C6H8CdI2N4 (C2/c): theory against experiment

Volume: lab: 14.04 Å³/atom (296 K, diffraction) | calculated: r²SCAN+rVV10 13.45 Å³/atom